r2SCAN gives Zr2B in R3m a unit cell dimension a of 3.209 Å, a unit-cell parameter c of 34.51 Å, a crystallographic density Dx of 6.256 g/cm³ and an average nearest-neighbor distance of 2.505 Å.
HISS predicts that Cu2InY2 in No. 71 has a density of states within about 0.2 eV of the Fermi energy of 0.515 states/eV per atom.
In experiments on HfZn2 (Fd-3m), the volume is 16.34 Å³/atom (diffraction). vdW-DF3-opt2 predicts that HfZn2 in No. 164 has a volume per atom of 16 Å³/atom.
r2SCAN gives Au2CdSSe2SiTe in No. 8 a harmonic average of the effective mass of holes over crystal directions of 0.402 m_e, a highest Gamma-point phonon wavenumber of the calculated cell of 491.8 cm-1 and an energy relative to the composition-weighted average of Au2CdSiS3Te and Au2CdSiSe3Te in their Cm forms of 2.925 meV atom⁻¹.
r²SCAN+D3(BJ) gives MgTe3Zn2 in No. 115 a volume per atom of 30 Å³/atom.
HSE06 predicts that W3N in P6322 (on the lattice of Ti3N) has a calculated band gap of 0.0 eV.
HISS gives AlB2Ga2N5 in No. 160 a calculated smallest valence-to-conduction band gap at the same k-point of 5.400 eV and a harmonic average of the effective mass of holes over crystal directions of 0.740 m_e.
PET-MAD-S 1.6 (machine-learned potential) predicts that Pb2STe in No. 166 has a volume per atom of 31 Å³/atom.